DFT results

In4GaP4Bi [Imm2, No. 44]
functional: GFN1-xTB (tight binding)
mean atomic volume: 28.0 Å3/atom

TaAu [P4/nmm, No. 129]
functional: optB88-vdW
mean atomic volume: 17.9 Å3/atom

MgCdO2 [R3m], at 2 GPa
functional: evGW@r2SCAN
calculated band gap Eg: 2.77 eV

Hg2Zn2Se3Te [R3m, No. 160]
functional: HSE06
E_f: -0.51 eV per atom

MgScInAl [Pmmm, No. 47]
functional: r2SCAN
mean atomic volume: 20.2 Å3/atom

La6InAgZn4 [I4/mmm, No. 139], +1.2% uniaxial deformation along [001]
functional: PET-OMat-S (machine-learned potential)
remark: without LO-TO splitting
highest optical phonon frequency at Γ: 126 cm-1

Ge2SiC [Pmm2], +3% biaxial strain in the (001) plane
functional: PBEsol
N(E) within ~0.2 eV of EF: 0.215 states/eV per atom
mean Fermi velocity ⟨vF⟩: 8.776 10⁵ m/s
direction-averaged Drude plasma frequency: 5.442 eV
direction-averaged ρλ: 16.04 10⁻¹⁶ Ω m²

Li3H3I2ClBr3 [Cm], +0.5% biaxial strain in the (001) plane
functional: HSE06
calculated band gap Eg: 5.13 eV

Cu2MgSiSe2Te2 [Fmm2, No. 42]
functional: HSE12+SOC
calculated band gap Eg: 1.73 eV

Ni2Cu3 [P-3m1, No. 164]
functional: PBEsol
lowest optical phonon frequency at Γ (imaginary shown as negative): 86.20 cm-1

monoclinic YNbO4
functional: HSE06
avg. distance from Y to its 8 NNs: 2.358 Å

8H-ZnS [P63mc, No. 186], -0.8% (11-20) biaxial strain
functional: DD-RSH-CAM
calculated minimum vertical band gap: 4.096 eV
measured: unstrained ZnS (8H, P63mc): band gap 3.83 eV

η-AuSn4 [Ccce, No. 68], -1.6% (010) biaxial strain
functional: r2SCAN
remark: without LO-TO splitting
highest optical phonon frequency at Γ: 141 cm-1

AgIn2PSe2 [I-4m2, No. 119]
functional: r2SCAN
remark: doubtful
c-axis phonon thermal conductivity κph at T = 300 K: 0.902 W/mK

1T-NbTe2 [P-3m1, No. 164]
functional: vdW-DF3-opt2
mean atomic volume: 26.6 Å3/atom
measured: NbTe2 (C2/m): volume 26.20 Å³/atom (diffraction)

AuAlSeTe [I212121, No. 24]
functional: DD-r2SCANH
calculated minimum vertical band gap: 1.302 eV